Computed values

Within HSE, CaVAsO6 [Cm, No. 8] is found to have a theoretical E_g^dir of 3.925 eV.
Within WC, Hg4Zn4S5Se3 [Cm, No. 8] (+1% uniaxial strain along [100]) is found to have a theoretical E_g^dir of 0.594 eV.
Within HSE, a nanosheet of ScBiSb2Se2Te4 is found to have a theoretical E_g^dir of 1.661 eV.
Within HSE06@PBE, GeSi5N8 [Pm] (-1.5% biaxial strain in the (001) plane) is found to have a theoretical E_g^dir of 5.681 eV.
Within PBE0@PBE, ZrSn3S8 [R-3m] is found to have a theoretical E_g^dir of 2.275 eV.
Within HSE, CsRbSnBr6 [F-43m] (on the lattice of CsRbSnI6) is found to have a theoretical E_g^dir of 2.799 eV.
B1 gallium(III) nitride was studied in GGA-PBE, where its theoretical E_g^dir equals 2.341 eV. When GaN (wurtzite, P63mc) is measured, the band gap is 3.51 eV (2 K).
caesium bromide [P63/mmc, No. 194] was studied in HSE06@PBE, where its theoretical E_g^dir equals 5.214 eV. When CsBr (CsCl type, Pm-3m) is measured, the band gap is 7.3 eV (mostly low-temperature values).